PET-OMat-S (machine-learned potential) gives HfZrS4 [P2_1/m] (remark: without LO-TO splitting) a highest zone-center phonon frequency of 342 cm-1.

LAK gives GaSb (gallium(III) antimonide) [Pa-3] a density of states within about 0.4 eV of the Fermi level of 0.100 states/eV per atom.

LDA gives Ni6As2P [P-6] a density of states within about 0.2 eV of the Fermi level of 0.661 states/eV per atom.

PBE predicts that Hf2Ta3C5 [R-3m] (P = 4.5 GPa) has a density of states within about 0.2 eV of the Fermi level of 0.257 states/eV per atom.

r2SCAN gives rock-salt sodium fluoride ((001)-plane biaxial strain: +2%) a volume of 12.3 Å³/atom. Experiment gives unstrained NaF (Fm-3m) a volume of 12.44 Å³/atom (303 K, diffraction).

PBEsol gives LuSi (lutetium monosilicide) [Cmcm] a volume of 19.4 Å³/atom.

LDA predicts that FeNiBi2 [Cmmm] has a density of states within about 0.4 eV of the Fermi level of 0.889 states/eV per atom, a spin polarisation near the Fermi level of -32.39 % and a largest spin moment on one atom of 2.383 μB.

PBE+D3(BJ) gives 1T-platinum(IV) selenide [P-3m1] ((0001)-plane biaxial strain: +1.2%) a volume of 19.9 Å³/atom. Measurements on unstrained PtSe2 (P-3m1) find a volume of 20.18 Å³/atom (diffraction).

PBE gives Hf4CN2 [I-4m2] a formation energy of -1.24 eV/atom.

PBEsol predicts that SrPt2As2 [P4/nmm] (-0.8% biaxial strain in the (100) plane) has a volume of 19.5 Å³/atom.

PBEsol predicts that a sheet of Sn3MgO4 (remark: doubtful) has an electron affinity of 2.82 eV.

PET-OMAD-S (machine-learned potential) predicts that cubic perovskite SrNbO3 (uniaxial [110] strain of -1%) (remark: without LO-TO splitting) has a highest zone-center phonon frequency of 622 cm-1.

HSE06 gives SrTi2PbO6 [P4/mmm] (P = 2 GPa) a calculated band gap of 3.28 eV. In the lab, Pb0.5Sr0.5TiO3 (alloy) shows an optical gap of 3.55 eV (film).

MACE-MPA-0 (machine-learned potential) gives MgCd2Zn2S5 [R3m] a bulk modulus of 57 GPa.

LDA predicts that CaFeH3 [Pm-3m] has a formation energy of -0.52 eV/atom.

PET-OMat-S (machine-learned potential) gives HgMg2Te3 [P3m1] (remark: without LO-TO splitting) a highest zone-center phonon frequency of 258 cm-1.

PBEsol gives TaOS [Pmn2_1] a density of states within about 0.2 eV of the Fermi level of 0.531 states/eV per atom.

PET-OMat-S (machine-learned potential) gives a sheet of Ge2Se3S a formation energy of -0.14 eV/atom.

HSE03 gives GeSiN2O [Cm] a calculated smallest direct gap of 5.031 eV.

PBEsol gives SnSiO4 [Cmmm] a volume of 10.0 Å³/atom.

r2SCAN gives Zn6Se3TeS2 [P2] a volume of 20.5 Å³/atom.

SevenNet-0 (machine-learned potential) gives ThCo2 [Fd-3m] an elastic constant C11 of 121.6 GPa, an elastic constant C12 of 126.1 GPa and an elastic constant C44 of 12.98 GPa.

MACE-MPA-0 (machine-learned potential) gives RuCu3 [P-6m2] a formation energy of 0.16 eV/atom.

HSE06 predicts that In3P2As [C222_1] has a calculated band gap of 0.89 eV.